Calculated properties

We ran HSE06 on TlHgCl3 (space group Pm-3m) and found that its calculated lowest direct bandgap is 2.42 eV. In experiments on TlHgCl3 (Pnma), the band gap is 2.74 eV (single crystal, 292 K, optical absorption edge).
We ran PBE on LaSI (space group Pnma) and found that its mass per unit volume is 5.60 g/cc, its energy above the convex hull of competing phases is 91 meV/atom and its crystal binding energy relative to isolated atoms is 4.74 eV per atom. Measurements on LaSI (orthorhombic, Pbca) find a density of 5.18 g/cm³ (X-ray density).
When KNaS (space group P-43m) is calculated with HSEsol, the calculated lowest direct bandgap is 3.47 eV, the mass per unit volume is 1.89 g/cc and the energy above the convex hull of competing phases is 58 meV/atom.
When CsRaCl3 (space group Pnma) is calculated with r2SCAN+rVV10, the mass per unit volume is 4.23 g/cc, the energy above the convex hull of competing phases is 41 meV/atom and the crystal binding energy relative to isolated atoms is 3.95 eV per atom.
When BaIn2Te4 (space group Cccm) is calculated with HSEsol, the E_form is -0.94 eV per atom.
When LiHfIrSn (space group F-43m) is calculated with r2SCAN, the magnetization M is 0.00 Bohr magnetons per atom.
When Al2TiO5 (space group Amm2) is calculated with r2SCAN+rVV10, the mass per unit volume is 3.72 g/cc, the energy above the convex hull of competing phases is 47 meV/atom and the crystal binding energy relative to isolated atoms is 6.66 eV per atom. Experimentally, Al2TiO5 (orthorhombic, Cmcm) has a density of 3.62 g/cm³.
We ran r2SCAN on Ag2Se (space group Fd-3m) and found that its E_form is 0.12 eV per atom. In the lab, Ag2Se (P212121) shows a formation enthalpy of -38 kJ/mol, or -0.131 eV/atom (298 K).
When ThSeS (space group Pnma) is calculated with r2SCAN, the ε_inf is 9.29.
When ZnFe2TcO6 (space group R3) is calculated with r2SCAN, the ΔE = E(FM) − E(lowest order, noncollinear included) is 292 meV per magnetic atom.
We ran r2SCAN+rVV10 on Cs2PtO2 (space group I4/mmm) and found that its mass per unit volume is 6.09 g/cc, its energy above the convex hull of competing phases is -24 meV/atom and its crystal binding energy relative to isolated atoms is 3.87 eV per atom.
When Sr2Cl3 (space group P42/mcm) (nonmagnetic calculation) is calculated with r2SCAN, the shear elastic modulus is 10 GPa and the E is 27 GPa.
We ran HSE06+D3 on BaPb2I6 (space group P-6m2) and found that its calculated energy gap is 2.99 eV.
We ran HSE06 on Na2ZnTiO4 (space group C2221) and found that its calculated lowest direct bandgap is 5.21 eV and its mass per unit volume is 3.26 g/cc.
When AgTcO(PO4) (space group C2/c) is calculated with r2SCAN, the mass per unit volume is 5.49 g/cc, the energy above the convex hull of competing phases is 18 meV/atom and the crystal binding energy relative to isolated atoms is 5.04 eV per atom.
We ran PBE on MoP2 (space group C2/m) and found that its cell volume per atom is 14.7 A^3/atom.
We ran PBE on VCr2SiB4 (space group Pmmm) and found that its magnetization M is 0.00 Bohr magnetons per atom.
When Th2RhBi2 (space group Pn-3m) is calculated with the learned potential PET-MAD, at its own relaxed structure and not DFT's, the volume after relaxation with a machine learning potential is 30.32 A^3/atom, the E_f (MLIP energies, MLIP-relaxed geometries) is -0.833 eV per atom and the machine-learned force field energy above the hull of competing phases at MLFF-optimised geometries is 66 meV/atom.
We ran r2SCAN+rVV10 on TlBiSe2 (space group R3m) and found that its mass per unit volume is 7.98 g/cc and its crystal binding energy relative to isolated atoms is 3.07 eV per atom.
We ran r2SCAN+U on NaCo2F8 (space group P-1) and found that its cell volume per atom is 13.1 A^3/atom.
When NaLuO2 (space group R-3m) is calculated with r2SCAN+rVV10, the mass per unit volume is 7.41 g/cc, the energy above the convex hull of competing phases is -144 meV/atom and the crystal binding energy relative to isolated atoms is 5.97 eV per atom.
When SrAg2Si2 (space group I4/mmm) is calculated with r2SCAN, the cell volume per atom is 20.2 A^3/atom. In the lab, it shows a volume of 20.11 Å³/atom (diffraction).
We ran r2SCAN on LiEuCu2P2 (space group P-3m1) and found that its mass per unit volume is 6.16 g/cc, its energy above the convex hull of competing phases is -27 meV/atom, its crystal binding energy relative to isolated atoms is 3.86 eV per atom and its electronic DOS g(E_F) is 0.60 per eV per atom.
We ran r2SCAN on VReRuGe (space group F-43m) and found that its shear elastic modulus is 119 GPa and its E is 313 GPa.